When Zr2N (P42/mnm) is calculated with DFT-LDA, the V/N is 15.4 Å^3/atom. When Nb<sub>2</sub>CuC (R-3m, rhombohedral) is calculated with HSE06 hybrid DFT, the V/N is 13.9 Å^3/atom. When PbSiS2Se2 (C2, No. 5) is calculated with PET-OMat-S (machine-learned potential), the V/N is 30.9 Å^3/atom. When Ruddlesden–Popper antiperovskite Li<sub>7</sub>O<sub>2</sub>Br<sub>3</sub> is calculated with r2SCAN+D4, the V/N is 13.8 Å^3/atom. Experiment gives it a volume of 14.66 Å³/atom (diffraction). We ran DFT (PBEsol) on BaCa<sub>2</sub>Mg (P4/mmm, tetragonal) and found that its V/N is 39.9 Å^3/atom. We ran PET-OMAD-S (machine-learned potential) on 2H-ZnSe (4 GPa) and found that its V/N is 21.2 Å^3/atom. When ZnSe (P63mc) at ambient pressure is measured, the volume is 22.39 Å³/atom (diffraction). When SiC (Cmmm, orthorhombic) (biaxially strained by +1.6% in the (001) plane) is calculated with PET-OMat-S+D3(BJ) (machine-learned potential), the V/N is 14.8 Å^3/atom. Experiment gives unstrained SiC (R3m) a volume of 10.34 Å³/atom (diffraction). When ReCrB<sub>2</sub> (Amm2, orthorhombic) is calculated with OFR2, the V/N is 9.1 Å^3/atom. When Ca<sub>3</sub>GaO (Pm-3m, cubic) is calculated with r2SCAN+D4, the V/N is 21.5 Å^3/atom. We ran DFT (PBEsol) on Mo6PtRh (Pm-3) and found that its V/N is 15.1 Å^3/atom. When ordered CaS<sub>0.5</sub>Se<sub>0.5</sub> (R-3m, rhombohedral) (biaxially strained by -1.5% in the (0001) plane) is calculated with rSCAN, the V/N is 24.1 Å^3/atom. When RbVOCl<sub>4</sub> (C2, monoclinic) is calculated with r2SCAN meta-GGA, the V/N is 25.6 Å^3/atom. When ScPO<sub>4</sub> (P2<sub>1</sub>/c, monoclinic) is calculated with DFT (PBEsol), the V/N is 9.2 Å^3/atom. In the lab, ScPO4 (I41/amd) shows a volume of 10.43 Å³/atom (diffraction). We ran r2SCAN meta-GGA on Ta<sub>2</sub>SiC (P6<sub>3</sub>/mmc, hexagonal) and found that its V/N is 13.7 Å^3/atom. When Pt<sub>7</sub>Zn (Fm-3m, cubic) is calculated with GFN1-xTB (tight binding), the V/N is 16.6 Å^3/atom. We ran DFT (PBEsol) on RuNiCu (P4mm, tetragonal) and found that its V/N is 11.8 Å^3/atom. We ran DFT-LDA on ordered Cs<sub>0.25</sub>Li<sub>0.75</sub>Br (Pm-3m, cubic) and found that its V/N is 29.6 Å^3/atom. When AlGeO<sub>3</sub> (P-31m, trigonal) is calculated with DFT (PBEsol), the V/N is 11.7 Å^3/atom. When AlB2-type ScZn<sub>2</sub> (biaxially strained by -3% in the (0001) plane) is calculated with PET-OMat-S (machine-learned potential), the V/N is 17.0 Å^3/atom. We ran r2SCAN+D3(BJ) on HfZr<sub>2</sub>Se<sub>5</sub>S (Cm, monoclinic) and found that its V/N is 25.0 Å^3/atom. When cubic Li3Bi (Fm-3m) is calculated with DFT (PBEsol), the V/N is 18.3 Å^3/atom. We ran DFT (PBEsol) on YInSe<sub>2</sub> (Amm2, orthorhombic) and found that its V/N is 23.3 Å^3/atom. We ran PET-OMAD-S (machine-learned potential) on B<sub>4</sub>P<sub>2</sub>AsSb (Pmm2, orthorhombic) (15 GPa) and found that its V/N is 12.3 Å^3/atom. We ran r2SCAN meta-GGA on RuIr (P-6m2, hexagonal) and found that its V/N is 13.9 Å^3/atom. When TiCoAgCu (P4mm) is calculated with r2SCAN meta-GGA, the V/N is 13.8 Å^3/atom. When Al4AsSbBi2 (P2/m) (at 1 GPa) is calculated with DFT (PBEsol), the V/N is 22.7 Å^3/atom. We ran DFT (PBEsol) on HgP<sub>2</sub> (Pna2<sub>1</sub>, orthorhombic) (uniaxially strained by -1.5% along [001]) and found that its V/N is 22.4 Å^3/atom. When ordered Ti<sub>2</sub>P<sub>0.5</sub>As<sub>0.5</sub>Bi (P2/m, monoclinic) is calculated with r2SCAN meta-GGA, the V/N is 19.6 Å^3/atom. When BaPd<sub>2</sub>Au (R-3m, rhombohedral) is calculated with DFT (PBEsol), the V/N is 23.9 Å^3/atom. When CuInSSe (Cc, monoclinic) is calculated with DFT (PBEsol), the V/N is 22.3 Å^3/atom. When ScCo3B2 (P6/mmm) is calculated with r2SCAN meta-GGA, the V/N is 10.0 Å^3/atom. When it is measured, the volume is 10.23 Å³/atom (diffraction). We ran r2SCAN meta-GGA on MnAg<sub>2</sub>AuS<sub>4</sub> (I-42m, tetragonal) and found that its V/N is 21.6 Å^3/atom.